rutile chromium dioxide | PBE+D3 | m_spin(Cr) 1.73 μB
monoclinic chromium(II) sulfide | optB86b-vdW | m_spin(Cr) 2.85 μB [experiment: ordered moment 3.4 μB (monoclinic, for Cr, neutron diffraction)]
B1 chromium nitride | r2SCANh | m_spin(Cr) 2.41 μB [experiment: ordered moment 2.4 μB (for Cr, in the orthorhombic phase below the Néel point, by neutron diffraction)]
PdCrO2 delafossite | vdW-DF3-opt2 | m_spin(Cr) 2.17 μB [experiment: ordered moment 2.2 μB (delafossite, single crystal, for Cr, 2 K, single-crystal neutron diffraction)]
Cr23C6 (Fm-3m) | HSE06+D3 | m_spin(Cr) 3.53 μB
chrome carbide (No. 62) | vdW-DF2 | m_spin(Cr) 0.00 μB | m_spin(C) 0.00 μB
CrF2 (P21/c) | r2SCAN+rVV10 | m_spin(Cr) 3.09 μB [experiment: ordered moment 3.96 μB (distorted rutile, for Cr)]
mercury chromium sulfide (No. 227) | r2SCAN0 | m_spin(Cr) 2.89 μB [experiment: ordered moment 2.71 μB (for Cr, 4.2 K)]
SmCrO3 (Pnma) | SCAN (remark: 4f moments left out) | m_spin(Cr) 2.33 μB
chromium(III) sulfate (No. 148) | AM05 | m_spin(Cr) 2.35 μB
chromium gallium carbide (No. 194) | revPBE | m_spin(Cr) 0.81 μB
TlCr5Se8 (C2/m) | GGA-PBE | m_spin(Cr) 2.71 μB
Cr2 K3 P3 S12 (No. 14) | revTPSS (remark: it relaxed far from the starting structure) | m_spin(Cr) 2.63 μB
A15 trichromium silicide | revTPSS | m_spin(Cr) 0.00 μB
orthorhombic heptachromium tricarbide | LDA | m_spin(Cr) 0.00 μB
orthorhombic chromium monoboride | LDA | m_spin(Cr) 0.00 μB